How well do first-principles methods describe B27-TiB?

Debye temperature: calculated: HSE06 1021 K; PBEsol 978.5 K; PET-OMAD-S (machine-learned potential) 885.4 K; PET-MAD-S 1.6 (machine-learned potential) 865.7 K; r²SCAN 985.6 K | measured: 662 K (calorimetric, traces of TiB2, low-temperature specific heat)
Young's modulus: calculated: PBEsol 459.4 GPa; PET-OMAD-S (machine-learned potential) 379 GPa; PET-MAD-S 1.6 (machine-learned potential) 356 GPa; PBE 437 GPa; HSE06 496.1 GPa; r2SCAN+rVV10 469 GPa; r²SCAN 462 GPa | measured: 467 GPa; 371 GPa
Cohesive energy: calculated: RPA, on the r2SCAN structure 5.93 eV/atom; r2SCAN+rVV10 6.52 eV/atom; PBE 6.61 eV/atom; r²SCAN 6.33 eV/atom | measured: 279 kcal/mol, or 6.05 eV per atom (298 K)
Volume: calculated: optB86b-vdW 10.54 Å³/atom; BLYP 10.94 Å³/atom; r2SCANh 10.52 Å³/atom; r²SCAN 10.59 Å³/atom; HSE06+D3 10.03 Å³/atom; LAK 10.79 Å³/atom; SG4 10.41 Å³/atom; rev-vdW-DF2 10.53 Å³/atom; PBEsol 10.4 Å³/atom; r2SCAN0 10.41 Å³/atom; HSE06 10.45 Å³/atom; HSEsol 10.28 Å³/atom; LDA 10.16 Å³/atom; PBE0 10.43 Å³/atom | measured: 10.67 Å³/atom (diffraction)
Density: calculated: r2SCAN+rVV10 4.62 g/cm³; PBEsol 4.683 g/cm³; PBE 4.572 g/cm³; LDA 4.797 g/cm³; r²SCAN 4.6 g/cm³ | measured: 4.56 g/cm³ (orthorhombic, theoretical density); 4.5 g/cm³; 4.52 g/cm³; 4.57 g/cm³
Thermal expansion at 300 K: calculated: PBEsol 5.644 10⁻⁶/K; r²SCAN 5.781 10⁻⁶/K; PET-OMAD-S (machine-learned potential) 6.48 10⁻⁶/K | measured: 8.6 10⁻⁶/K